Crystal, Space group, System, observed, Theory, Result
MgRuN2, Pna21, -, -, hybrid DFT (HSE06), average volume per atom 12.3 A^3/atom
CoFe2As2P4, P21/c, -, -, DFT (r2SCAN), magnetic moment 0.00 Bohr magnetons per atom
hexagonal BN, -, -, "thermal conductivity 602 W/(m K) (h-BN, in the basal plane, 298 K, trilayer, uncertainty 247), thermal conductivity 4.8 W/(m K) (along c, 295 K, time-domain thermoreflectance)", r²SCAN+rVV10, "BTE-calculated LTC along the a axis at 300 K using r2SCAN 286.99 W/(m K); component of the lattice thermal conductivity tensor along b at 300 K (DFT-r2SCAN, BTE) 286.99 W/(m K); phonon thermal conductivity along the c axis at 300 K from r2SCAN Boltzmann transport calculations 6.62 W/(m K); phonon mean-free-path at a normalised accumulated thermal conductivity of 0.5 at 300 K (Peierls–Boltzmann equation, r²SCAN) 73.4 nm; Tr(κL)/3 of the isotopically pure material at 300 K (BTE, r2SCAN functional) 246.42 W/(m K); τ_4ph⁻¹/τ_tot⁻¹ for heat-carrying modes (r2SCAN-BTE, T = 300 K) 10.0 %"
GaZnON, R3m, -, -, DFT (r2SCAN), formation energy per atom -1.15 eV/atom
HfGeSe3, R3m, -, -, TASK, theoretical offset of the lowest direct gap above the band gap from the TASK meta-GGA 1.00 eV
GaSb, -, temperature: 300, "thermal conductivity 0.33 W/(cm K) (cubic, 300 K)", Boltzmann equation in r²SCAN+rVV10, "average κ_lat (r2SCAN+vdW, 300 K) 37.9 W/(m K); lattice thermal conductivity along the least conductive direction at 300 K (BTE, r2SCAN) 37.87 W/(m K); ratio of largest to smallest principal lattice thermal conductivity at 300 K from the phonon Boltzmann equation at the r²SCAN level 1.00; ⟨Γ/ω⟩ (phonon BTE, r2SCAN, 300 K) 0.48 %; proportion of κL due to wave-like phonon tunnelling at 300 K (Boltzmann equation, r2SCAN) 0.42 %"
BeGaBO4, I212121, -, -, DFT (r2SCAN), theoretical Eg 5.06 eV
stannite Cu2ZnSiTe4, I-42m, -, band gap 1.47 eV (tetragonal), hybrid DFT (HSE06), theoretical Eg 1.04 eV